Calculated properties

cubic FeNi (Pm-3m), cell parameters taken from FePd by PBEsol => electronic DOS in a window of about ±0.2 eV centered on the Fermi energy 1.822 states/eV per atom, average Fermi velocity 2.437 10⁵ m/s, spin polarization near EF -80.46 %, maximum spin magnetic moment on a single atom 2.987 μ_B [experiment: unstrained FeNi (alloy, Fm-3m): ordered moment 2.6 μB (for Fe, neutron diffuse scattering)]
monoclinic AlBNP (C2/m), pressure: 5 GPa by revM06 => calculated minimum vertical band gap 3.831 eV
cubic TiCo5 (F-43m), +1.5% (001) biaxial strain by MACE-MPA-0 (machine-learned potential) => energy relative to the unstrained structure 4.452 meV per atom, mean in-plane stress σ∥ (positive = tensile) 3.877 GPa
tetragonal LiZrNiIn (P4/nmm) by MACE-MPA-0 (machine-learned potential) => elastic constant C44 37.87 GPa, Poisson's ratio from the Hill-averaged bulk and shear moduli 0.286, speed of sound (longitudinal, polycrystalline) 4.303 km s⁻¹, shear sound speed (polycrystalline) 2.355 km s⁻¹, Debye temperature ΘD from the average sound velocity 303.7 K
orthorhombic copper zinc tin sulfide (Ama2), uniaxial [100] strain of +1.6% by r²SCAN => V/N 20.1 Å^3/atom [experiment: unstrained Cu2ZnSnS4 (I-4): volume 20.02 Å³/atom (293 K, diffraction)]
tetragonal La2Rh4FeBi3 (P-4m2) by PBEsol (remark: not the ground state) => elastic constant C13 109.5 GPa, elastic constant C33 166.9 GPa, elastic constant C44 34.47 GPa, maximum spin magnetic moment on a single atom 2.914 μ_B, Poisson's ratio from the Hill-averaged bulk and shear moduli 0.378, speed of sound (longitudinal, polycrystalline) 3.886 km s⁻¹
tetragonal Cd3Zn2Te5 (I-4m2) by r²SCAN => E_form -0.55 eV atom⁻¹
beta-molybdenum digermanide (I4/mmm), uniaxial [100] strain of +3% by r²SCAN => unit-cell edge length c 8.156 Å, D_calc 8.718 g/cm³, mean nearest-neighbour distance 2.663 Å, shortest bond length from Mo to its first coordination sphere 2.716 Å, first-shell Mo bond distance (max.) 2.759 Å, average lateral strain -0.600 % [experiment: unstrained MoGe2 (β, I4/mmm): a = 3.313, c = 8.195 Å (X-ray diffraction); unstrained MoGe2 (β, MoSi2 type, I4/mmm): density 8.91 g/cm³ (X-ray)]
tetragonal V4CrSe4 (I4/m) by PET-OMat-S (machine-learned potential) (remark: without LO-TO splitting) => highest optical phonon frequency at Γ 334 cm⁻¹
orthorhombic HfCoGe (Pnma) by PBEsol => electronic DOS in a window of about ±0.4 eV centered on the Fermi energy 0.700 states/eV per atom
rhombohedral Cd3Be2Se4Te (R3m), uniaxial [0001] strain of +2% by PET-OMat-S (machine-learned potential) => energy relative to the unstrained structure 2.626 meV per atom, stress along the uniaxial loading direction (positive for tension) 1.639 GPa
tetragonal Hf2FeIr2CoGa2 (P-4m2) by MACE-MPA-0 (machine-learned potential) (remark: without LO-TO splitting) => highest optical phonon frequency at Γ 201 cm⁻¹